crystal & symmetry & case & lab value & functional & mean atomic volume [Å3/atom] \\
\hline
Cs$_{2}$F$_{2}$GaH$_{4}$Li & C2/m, #12 & - & - & GGA-PBEsol & 15.8 \\
O$_{2}$V & I4/mmm, #139 & no spin & O2V (P21/c): volume 9.84 Å³/atom (diffraction) & GGA-PBE & 23.5 \\
B$_{3}$In$_{2}$N$_{3}$Sb$_{2}$ & Cm, #8 & at 5 GPa & - & GGA-PBE & 16.0 \\
RbFeTe2 & C2/c & +1.5% biaxial strain in the (100) plane & - & GGA-PBE & 36.7 \\